compound  symmetry  system  method  result  measured
AuRuOsSc3  I4/mmm  -  HSE  calculated electronic band gap 0.00 eV  -
L12 Pt3Al  -  -  vdW-DF-cx  near-Fermi-level density of states (DOS, window half-width ≈ 0.2 eV) 0.672 states/eV per atom; average Fermi velocity 3.857 10⁵ m/s  -
SnPb3S4  R-3m  +1.2% biaxial strain in the (0001) plane  DFT-LDA  elastic strain energy 2.018 meV atom⁻¹; half-trace of the in-plane stress tensor (compression negative) 1.097 GPa  -
Ti2LaKO6  C2/m  -2% uniaxial strain along [010]  PBEsol+DMFT  largest paramagnetic-state d-shell local moment at long times 0.030 μB; largest instantaneous d-shell magnetic moment 1.203 μB  -
PtGeSi  F-43m  -  GGA-PBEsol  volume per atom 16.8 Å^3/atom  -
AgCd  P4/nmm  on the lattice of AuAg  GGA-PBEsol  near-Fermi-level density of states (DOS, window half-width ≈ 0.2 eV) 0.260 states/eV per atom; average Fermi velocity 12.01 10⁵ m/s; direction-averaged Drude plasma frequency 9.082 eV; ħω_p,ab 9.225 eV; c-axis Drude plasma frequency 8.789 eV; ρ × λ (directional average) 8.631 10⁻¹⁶ Ω m²  -
L12 Pt3Ti  -  -  EAM (force field)  volume per atom 15.5 Å^3/atom  volume 14.80 Å³/atom (diffraction)
GaAlW2S8  Cm  +2.25% shear strain between [010] and [100]  HSE  calculated smallest direct gap 1.054 eV  -